Calculations on tetragonal WPd2Ag (space group #123) (+0.75% biaxial strain in the (001) plane) with GGA-PBEsol yield an average volume per atom of 15.3 A^3/atom.
Calculations on tetragonal Au2ZnCl4 (space group #82) with GGA-PBEsol yield an average volume per atom of 24.2 A^3/atom.
Calculations on rhombohedral Ga2TeSe (space group #160) (+3% biaxial strain in the (0001) plane) with LDA yield an average volume per atom of 26.9 A^3/atom.
With optB88-vdW, we obtain for hexagonal Nb3N (space group #187) an average volume per atom of 15.2 A^3/atom.
Calculations on monoclinic MnZnP2O7 (space group #5) with HISS yield an average volume per atom of 11.0 A^3/atom.
With HISS, we obtain for HfAg2 (space group P4/nmm) an average volume per atom of 19.3 A^3/atom.
Calculations on tetragonal LiAgCl2 (space group #115) with GGA-PBEsol yield an average volume per atom of 22.7 A^3/atom.
Calculations on HfFeIrIn (space group F-43m) (-2.4% biaxial strain in the (110) plane) with PET-MAD-S 1.6 (machine-learned potential) yield an average volume per atom of 15.4 A^3/atom.
With r²SCAN, we obtain for YAl2Ga2 (space group I4/mmm) (remark: doubtful: it relaxed to a cell whose proportions differ from the given one's by over 8%) an average volume per atom of 19.9 A^3/atom.
With SevenNet-l3i5 (machine-learned potential), we obtain for Sc3ZnO (space group Pm-3m) an average volume per atom of 16.8 A^3/atom.
Calculations on tetragonal SrPd2P4 (space group #139) with r²SCAN yield an average volume per atom of 19.4 A^3/atom.
Calculations on LaYZnGa (space group Imm2) with HSE yield an average volume per atom of 25.0 A^3/atom.
With r²SCAN, we obtain for hexagonal TiTaInC (space group #187) an average volume per atom of 15.1 A^3/atom.
With GGA-PBEsol, we obtain for rhombohedral CsRb2BiF6 (space group #146) (-1% biaxial strain in the (0001) plane) an average volume per atom of 23.3 A^3/atom.
Calculations on rhombohedral NbMo2C2 (space group #166) with LDA yield an average volume per atom of 11.7 A^3/atom.
With MACE-MPA-0 (machine-learned potential), we obtain for tetragonal HfTaIn4 (space group #123) (+1% biaxial strain in the (001) plane) an average volume per atom of 22.8 A^3/atom.
Calculations on cubic Ba2AgAs (space group #225) with MACE-MPA-0 (machine-learned potential) yield an average volume per atom of 34.0 A^3/atom.
Calculations on trigonal Pt3Se4Te2 (space group #156) (at 1 GPa) with rVV10 yield an average volume per atom of 22.8 A^3/atom.
As measured, BaRuO3 (R-3m) has a volume of 13.78 Å³/atom (diffraction). With SOGGA11, we obtain for 9R-BaRuO3 (space group #166) an average volume per atom of 14.4 A^3/atom.
When PbHfO3 (Pbam) at ambient pressure is measured, the volume is 14.12 Å³/atom (diffraction). With SCAN, we obtain for PbHfO3 (space group R3m) (at 10 GPa) an average volume per atom of 13.3 A^3/atom.
Calculations on monoclinic Li5CuO4 (space group #12) with MACE-MPA-0 (machine-learned potential) yield an average volume per atom of 10.0 A^3/atom.
Calculations on triclinic CdLuAlSe3Te (space group #1) with GGA-PBEsol yield an average volume per atom of 29.2 A^3/atom.
With SevenNet-l3i5 (machine-learned potential), we obtain for cubic BaSrY4O8 (space group #216) an average volume per atom of 17.7 A^3/atom.
With GGA-PBEsol, we obtain for tetragonal TiNbWAl (space group #99) (at 5 GPa) an average volume per atom of 15.7 A^3/atom.